Computed values

formula, symmetry, system, functional, remark, result, measured
rhombohedral Pb3MoO6, #148, -, r2SCAN meta-GGA, -, ΔE_f -1.58 eV per atom, -
monoclinic LuAlNb2O8, #8, -, DFT (PBEsol), -, lowest q = 0 optical phonon frequency ν_opt (minus sign if imaginary) 83.03 1/cm, -
monoclinic Sr2GeO4 (strontium orthogermanate), #11, 2 GPa, r²SCAN+D3(BJ)-ATM, without LO-TO splitting, highest optical phonon frequency at Γ 762 1/cm, -
IrSnTe4, C2/m, +4.5% uniaxial strain along [001], rev-vdW-DF2, -, density of states within about 0.2 eV of the Fermi energy 0.469 states/eV per atom, -
tetragonal Fe3Co4Ge, #123, 8 GPa, AM05, -, calculated band gap 0.00 eV, -
hexagonal MnO (manganous oxide), #186, -, DFT (PBEsol), not the ground state, lowest q = 0 optical phonon frequency ν_opt (minus sign if imaginary) 56.32 1/cm, -
hexagonal ZrAgAl, #187, -, LDA (VWN), -, calculated band gap 0.00 eV, -
Sr2IrZnC, P4/mmm, on the lattice of Sr2IrAuC, r2SCAN meta-GGA, -, mean distance to the closest neighbouring atom 2.535 Å; avg. NN distance at the Zn site (8 neighbors) 3.348 Å, -
rhombohedral Zr2W3Al, #166, -, r²SCAN+SOC, -, density of states within about 0.2 eV of the Fermi energy 0.892 states/eV per atom, -
monoclinic Cu2HgSiSeTe3, #8, under uniaxial strain of -3.6% in the [100] direction, DFT (PBEsol), -, total energy per atom referenced to zero strain 6.570 meV atom⁻¹; axial stress under uniaxial loading (tensile positive) -2.261 GPa, -
baddeleyite-type hafnium dioxide, -, -, PET-OMAD-S (machine-learned potential), -, cell volume per atom 11.3 Å3/atom, volume = 11.53 Å³/atom (diffraction)
rhombohedral CdAlAsSe, #160, -, r2SCAN meta-GGA, -, calculated band gap 1.61 eV, -
Ga2SeS2, Cm, -, r²SCAN+D4, -, cell volume per atom 24.5 Å3/atom, -
9R-ZnS, R3m, -, r²SCAN+D3(BJ)-ATM, without LO-TO splitting, highest optical phonon frequency at Γ 344 1/cm, ZnS (F-43m): highest zone-centre phonon = 277 cm⁻¹ (Raman scattering at room temperature)
rhombohedral Cd7Se3Te4, #160, -, Stillinger-Weber (force field), -, bulk elastic modulus 47 GPa, -
orthorhombic Zr3NbCN3, #38, -, HSE06 hybrid DFT, -, calculated band gap 0.00 eV, -